When Ge1 Te4 Zr1 (Cmc21) is measured, a = 3.986, b = 15.95, c = 11.021 Å (orthorhombic layered, single crystal XRD, on the paper's own axes). Ge1 Te4 Zr1 [Cmc21] was studied in RPBE (remark: it relaxed far from the starting structure), where its cell parameter a equals 4.071 Å, its unit cell dimension b equals 21.758 Å and its unit cell dimension c equals 11.284 Å.
When ThC2 (C2/c) is measured, a = 6.691, b = 4.231, c = 6.744 Å (monoclinic C2/c, powder, on the paper's own axes). Within BLYP, alpha-ThC2 [C2/c] is found to have a cell parameter a of 6.833 Å, a unit cell dimension b of 4.327 Å, a unit cell dimension c of 6.874 Å and a ∠(a, c) of 103.34 deg.